First-principles data

In experiments on WZnBa2O6 (Fm-3m), the volume is 13.37 Å³/atom (diffraction). According to MACE-MPA-0 (machine-learned potential), WZnBa2O6 (space group Fm-3m) has an atomic volume of 14.1 A^3/atom.
According to GFN1-xTB (tight binding), GeSi2N4 (space group P21/m) has an atomic volume of 11.8 A^3/atom.
In experiments on CuAsS (Pnma), the volume is 19.37 Å³/atom (diffraction). At the MACE-MPA-0 (machine-learned potential) level, lautite (CuAsS) shows an atomic volume of 20.1 A^3/atom.
At the DFT (PBE) level, Mo2AlKO8 (space group P-3m1) shows an atomic volume of 16.6 A^3/atom.
According to revPBE, ZrHfSr2O6 (space group I4/m) has an atomic volume of 14.4 A^3/atom.
According to DFT (PBEsol), In2Al4P2As3Sb (space group Cm) has an atomic volume of 24.6 A^3/atom.
Experimentally, AgP2 (P21/c) has a volume of 18.76 Å³/atom (diffraction). At the DFT (PBE) level, AgP2 (space group P21/c) shows an atomic volume of 19.3 A^3/atom.
At the LAK level, Al2AsP (space group P-4m2) shows an atomic volume of 22.1 A^3/atom.